Computed values

Crystal, Symmetry, Case, Method, Remark, Result, measured
SnI4, P-43m, -, rev-vdW-DF2, -, calculated smallest direct gap 0.509 eV, "SnI4 (Pa-3): optical gap 2.6 eV (film, UV-vis absorption)"
CsAgOsO4, I-4, -, DFT-PBEsol, -, calculated smallest direct gap 0.682 eV, -
InGa3PSb2As, Pmm2, -3% strain applied along the [001] axis, DFT-HSE06, -, "calculated smallest direct gap 0.582 eV; energy relative to the unstrained cell 5.115 meV/atom; uniaxial stress, positive in tension -1.994 GPa", -
WMoS2Se2, P-6m2, -, optB88-vdW, -, calculated smallest direct gap 0.993 eV, "WMoS2Se2 (alloy, P63/mmc): optical gap 1.74 eV (nanostructure, UV-Vis absorbance)"
Si7C, I-42m, -, sX-LDA, -, calculated smallest direct gap 0.646 eV, -
CdHgZn2S4, P3m1, -, DFT-r2SCAN, -, calculated smallest direct gap 1.132 eV, -
CaAg2SeTe, P3m1, at the lattice parameters of SrAg2SeTe, DFT-HSE06, -, calculated smallest direct gap 1.129 eV, -
Mg2Cd2ZnTe5, R3m, +3.38% [0001]/[1-100] shear strain, DFT (LDA), -, calculated smallest direct gap 0.980 eV, -
TlLiCa3O4, Cm, -, DD-r²SCANH+SOC, -, calculated smallest direct gap 4.280 eV, -
Ba2La4SO7, R3m, -, DFT-PBEsol, -, calculated smallest direct gap 3.425 eV, -
NS2O, P-1, at 4 GPa, DD-r²SCANH, -, calculated smallest direct gap 3.734 eV, -
BaGaInS4, P4/nbm, on the lattice of SrGaInS4, DFT-HSE06, -, calculated smallest direct gap 3.742 eV, -
InGa3Sb3As, Pmm2, -0.75% strain applied along the [100] axis, DFT-HSE06, -, calculated smallest direct gap 0.200 eV, -
gold monochloride, I4_1/amd, -, DFT-r2SCAN, -, calculated smallest direct gap 2.150 eV, -
Al6PAs5, P3m1, at the lattice parameters of Ga6PAs5, HSE03, -, calculated smallest direct gap 2.405 eV, -
BaLa2SnO6, R3, -, DFT-HSE06, -, calculated smallest direct gap 5.053 eV, -
CsIrS2, P-3m1, -, DD-r²SCANH, -, calculated smallest direct gap 2.572 eV, -
aluminum nitride, Fm-3m, "+1% biaxial strain parallel to (001), zero out-of-plane strain", LC-ωPBE, -, calculated smallest direct gap 12.76 eV, "AlN (F-43m): smallest direct gap 5.93 eV (film, spectroscopic ellipsometry)"
NaH2N, Pmmn, -, DFT-PBEsol, -, calculated smallest direct gap 1.988 eV, -
Cd5OS4, I-4m2, -, DFT-HSE06, -, calculated smallest direct gap 1.757 eV, -
ordered Mg0.4Cd0.6S, R-3m, at the lattice parameters of Mg2Pb3S5, DFT-PBEsol, -, calculated smallest direct gap 0.831 eV, -
RbO, Immm, at the lattice parameters of CsO, DFT-PBEsol, -, calculated smallest direct gap 1.562 eV, -
CdSnPAs, I2_12_12_1, +1% biaxial strain parallel to (100), N12, doubtful: the gap is so narrow that the bands may be crossed or inverted, calculated smallest direct gap 0.073 eV, -
wurtzite cadmium selenide, -, at 8 GPa, DFT (LDA), -, calculated smallest direct gap 0.631 eV, CdSe (P63mc) at ambient pressure: band gap 1.75 eV (298 K)